First-principles data

We ran r²SCAN on Cu2ScInS3Te in P1 and found that its volume is 23 Å³ per atom.
We ran r²SCAN on In8SnPb in C2/m (-1.6% biaxial strain in the (010) plane) and found that its volume is 27 Å³ per atom.
We ran PET-OMAD-S (machine-learned potential) on NiAs-type MgO and found that its volume is 10 Å³ per atom. When MgO (Fm-3m) is measured, the volume is 9.33 Å³/atom (298 K, diffraction).
When MgY2Ag in Fm-3m is calculated with r²SCAN, the volume is 26 Å³ per atom.
When MgPb2SnS4 in P2/m is calculated with BLYP, the volume is 26 Å³ per atom.
When PbZn3S2Te2 in R3m is calculated with r²SCAN, the volume is 27 Å³ per atom.
We ran HSE on β-Sn in I41/amd (-3.6% uniaxial strain along [100]) and found that its volume is 27 Å³ per atom. Experiment gives unstrained Sn (I41/amd) a volume of 27.05 Å³/atom (diffraction).
We ran vdW-DF-C09 on LiZn2GaPb in I-4m2 and found that its volume is 21 Å³ per atom.
When Mg3ZnO4 in Pm-3m (at a pressure of 5 GPa) is calculated with HSE, the volume is 9 Å³ per atom.
We ran EAM (force field) on Mg2AuAg in Fm-3m and found that its volume is 19 Å³ per atom.
When In2Al2AsP3 in P-4m2 is calculated with r²SCAN, the volume is 24 Å³ per atom.
We ran GGA-PBEsol on Zr2RhZn in Fm-3m and found that its volume is 18 Å³ per atom.
When Mg2ZnCdPt2O8 in Imm2 (+0.5% axial strain in the [010] direction) is calculated with GGA-PBEsol, the volume is 12 Å³ per atom.
We ran r²SCAN on Cd3Hg3SeTe5 in Pmm2 and found that its volume is 34 Å³ per atom.
When In2Ga2NP2As in Pmm2 is calculated with PET-OMAD-S (machine-learned potential), the volume is 21 Å³ per atom.
When InN in F-43m (+2.4% biaxial strain in the (001) plane) is calculated with PET-OMAD-S+D3(BJ) (machine-learned potential), the volume is 15 Å³ per atom. Measurements on unstrained InN (P63mc) find a volume of 15.39 Å³/atom (diffraction).